Task: estimate the GGA-PBEsol result for KLuHf2Se6 [Amm2].
Answer: average volume per atom 27.9 Å^3/atom

Q: What does MACE-MPA-0 (machine-learned potential) give for trigonal Ti3O [P312, trigonal]?
A: The average volume per atom is 13.6 Å^3/atom.
Experimentally, Ti3O (P-31c) has a volume of 13.72 Å³/atom (diffraction).